First-principles data

DFT (r2SCAN) run on InGaAsSb (Pmm2) finished: average volume per atom = 29 Å³ per atom
DFT (PBEsol) run on Fe₅Ni₃ (C222), +1% biaxial strain in the (001) plane finished: average volume per atom = 11 Å³ per atom
HSE06+D3(BJ) run on GeSi3O8 (P3), -0.8% uniaxial strain along [0001] finished: calculated smallest direct gap = 6.671 eV
DFT (PBE) run on 2H-silicon carbide (P6₃mc), +0.75% biaxial strain in the (0001) plane (remark: without LO-TO splitting) finished: highest Γ-point phonon frequency = 806 1/cm; vs experimental value: unstrained SiC (3C (zinc blende), F-43m): highest zone-centre phonon 797.5 cm⁻¹ (292 K, FTIR reflectance)
DFT (PBEsol) run on GaNi₂Cu (Fm3̄m) finished: formation energy per atom = -0.3 eV atom⁻¹
DFT (PBE) run on Cs2SnI6 (Fm-3m), +0.5% biaxial strain in the (110) plane finished: average volume per atom = 49 Å³ per atom; vs experimental value: unstrained Cs2SnI6 (Fm-3m): volume 43.67 Å³/atom (293 K, diffraction)
DFT (PBE) run on Al₄PAs₃ (Cm) finished: lowest Γ-point phonon frequency excluding acoustic modes (imaginary reported as negative) = 77.24 1/cm, ε∞ (isotropic average) = 9.176, mean long-wavelength refractive index = 3.029
PBE+D3(BJ) run on In3GaSe3S (P3m1), -4.5% biaxial strain in the (0001) plane (remark: without LO-TO splitting) finished: highest Γ-point phonon frequency = 302 1/cm
DFT (PBEsol) run on anti-NiAs-type niobium nitride, +2.4% uniaxial strain along [0001] (remark: without LO-TO splitting) finished: highest Γ-point phonon frequency = 636 1/cm
HSEsol run on Zr₃HfO₈ (P4/mmm) finished: calculated band-gap energy = 4.9 eV
PBE+U run on Y2MnVO6 (P21/c) finished: formation energy per atom = -3.2 eV atom⁻¹
DFT (PBEsol) run on lanthanum lutetium oxide (P3m1), +1.5% uniaxial strain along [11-20] finished: lowest Γ-point phonon frequency excluding acoustic modes (imaginary reported as negative) = 99.92 1/cm
DFT (PBEsol) run on ScGaAl₂S₆ (R3) finished: average volume per atom = 18 Å³ per atom
DFT (PBE) run on CuPt-ordered GaAlAs2 (R3m), +3% uniaxial strain along [0001], other dimensions held finished: E_strain = 8.400 meV per atom, axial stress under uniaxial loading (tensile positive) = 3.710 GPa
rev-vdW-DF2 run on WMo₃O₁₂ (Pm), -1.5% biaxial strain in the (001) plane finished: directionally averaged hole effective mass (harmonic mean) = 1.772 m_e, E_strain = 5.142 meV per atom, average in-plane stress (tensile positive) = -4.315 GPa
DFT (PBE) run on PtHg₂GaPb₂ (R3̄m), +4.5% shear strain between [0001] and [11-20] finished: mean nearest-neighbor separation = 2.900 Å, shortest Hg–X distance (X in the first shell) = 2.897 Å, distance from mercury to the furthest atom in its first coordination sphere = 3.530 Å